Simulation summary

indium pyrosilicate (In2Si2O7) in C2/m was studied in r²SCANh, where its calculated band gap equals 4.59 eV. Na3AlTe3 in P21/c was studied in r²SCAN+rVV10, where its G-modulus equals 8 GPa and its elastic modulus equals 22 GPa. the Ca3Pt8Hg (01-15) surface in R3m was studied in r²SCAN+rVV10, where its surface energy γ equals 1.66 J m⁻². CuTa2Te4 in Pm was studied in r²SCAN, where its bulk modulus K equals 64 GPa. Within r²SCAN, LuAuAl in Pnma is found to have a crystallographic density D_x of 11.18 g/cm^3, an energy relative to the most stable decomposition products of 6 meV per atom, a cohesion energy of 4.60 eV/atom and a total density of states (TDOS) at E_F of 0.46 per eV per atom. cubic pyrochlore calcium pyroniobate was studied in HSE06, where its V/N equals 12.8 Å^3/atom. Experiment gives Ca2Nb2O7 (Fd-3m) a volume of 12.56 Å³/atom (diffraction). KSrTa2O6 in P4/mmm was studied in PBEsol, where its crystallographic density D_x equals 7.58 g/cm^3, its energy relative to the most stable decomposition products equals -2 meV per atom and its total density of states (TDOS) at E_F equals 0.17 per eV per atom. Within r²SCAN, Sc5TaC4 in C2/m is found to have a total magnetic moment per atom of 0.00 Bohr magnetons per atom. Within r²SCAN, Nb26Ag in Im-3m (no spin) is found to have a V/N of 18.0 Å^3/atom. Within r²SCAN, Y6Bi17VO36 in P1 is found to have a ΔH_f of -1.92 eV/atom. The neutral O vacancy in CaNi4O8 in R-3m was studied in r²SCAN, where its vacancy-induced Δμ_tot equals 2 μB. GdSb2O4I in P4/mmm was studied in r²SCAN, where its max. atomic moment equals 6.88 μB, its volume magnetization μ_0M equals 0.00 T and its E(lowest non-FM order) − E(FM) equals -1 meV per magnetic atom. Within r²SCAN, the Mo2RhB2 (1 1 0) surface in Pnnm is found to have a surface energy γ of 2.90 J m⁻². Within HSEsol, Ba2SnTe3 in C2/c (no spin) is found to have a V/N of 39.2 Å^3/atom. the Pt3Al (1 1 0) surface in Pm-3m was studied in r²SCAN, where its E_vac − E_F equals 4.82 eV. The (010) surface of orthorhombic BeSiN2 in Pna21 was studied in HSE06, as a correction to r²SCAN+rVV10, where its ionization energy of the lowest-energy surface (HSE06) equals 7.57 eV and its HSE06 electron affinity equals 1.08 eV. Within r²SCAN+rVV10, LaZnGa in P63/mmc is found to have a calculated band gap of 0.00 eV. Hg4MnTe4S in I-4 was studied in r²SCAN+rVV10, where its G-modulus equals 13 GPa and its elastic modulus equals 36 GPa. Within HSE06 with 10% exact exchange, RbCo3O6 in C2/m (share: 10) is found to have a HSE06 band gap with 10% exact exchange of 0.88 eV. Within r²SCAN, Pa2AuZn3 in Fmmm is found to have a max. atomic moment of 0.80 μB, a volume magnetization μ_0M of 0.19 T, a spin polarization ratio at the Fermi energy (absolute value) of 9 % and an E(lowest non-FM order) − E(FM) of 12 meV per magnetic atom. Within r²SCAN+U, cubic yttrium sesquioxide is found to have a calculated band gap of 4.67 eV. Experimentally, it has a band gap of 5.6 eV (cubic). Within r²SCAN, BiCu7O12 in Im-3 is found to have a calculated band gap of 0.43 eV. Within r²SCAN+rVV10, Hg2CdTe2Se in Cmc21 is found to have a crystallographic density D_x of 7.20 g/cm^3, an energy relative to the most stable decomposition products of 36 meV per atom, a cohesion energy of 2.07 eV/atom and a total density of states (TDOS) at E_F of 0.00 per eV per atom. Within HSE06, lanthanum magnesium aluminate (LaMgAl11O19) in P63mc is found to have a calculated band gap of 6.91 eV. The (01-18) surface of Lu2ScNi9 in R3m was studied in r²SCAN, where its surface energy γ equals 2.09 J m⁻². Within r²SCAN, the BiGaTeO6 (0001) surface in P312 is found to have a r2SCAN E_ads(H2, molecular) of -0.08 eV. Ca7Sn16TcO32 in Cm was studied in r²SCAN, where its max. atomic moment equals 0.67 μB and its volume magnetization μ_0M equals 0.01 T. Within r²SCAN, the La2TlN (1 5 0) surface in Cmcm is found to have an E_vac − E_F of 2.74 eV. the Ti2AlC MAX phase (0001) surface in P63/mmc was studied in r²SCAN, where its surface energy γ equals 2.16 J m⁻². Within r²SCAN, interstitial He in Ti3FeAs2 in Pmc21 is found to have an interstitial helium binding energy of -3.24 eV, a partial atomic volume of a single added He atom of 8.0 Å³ and a change in total cell magnetisation on addition of one helium atom of 0.00 μB. the VNi (0 0 1) surface in I41/amd was studied in r²SCAN, where its E_vac − E_F equals 4.09 eV. The (01-15) surface of ZrTa2C2 in R-3m (slab: large) was studied in RPBE, where its RPBE adsorption energy of H equals -1.23 eV, its RPBE adsorption energy of N equals -2.29 eV and its DFT-RPBE ΔΔE_ads(H − N) equals 1.064 eV.